DFT results

- rhombohedral TiHfCN (R3m, rhombohedral): GGA-PBEsol formation energy -1.5 eV per atom
- hexagonal NaZnP (P-6m2, hexagonal): optB88-vdW formation energy -0.5 eV per atom
- C18H10Cl2O2S2 (P-1), at 0.5 GPa: r²SCAN+D3(BJ) calculated E_g (direct) 1.401 eV; vs experiment: C18H10Cl2O2S2 (P-1) at ambient pressure: optical gap 2.08 eV (295 K, optical spectroscopy)
- rhombohedral GeI3 (R-3, rhombohedral), +3% isotropic strain within the (10-10) plane: r²SCAN+D3(BJ) strain energy E_s 3.168 meV/atom, average in-plane stress (tensile positive) 0.407 GPa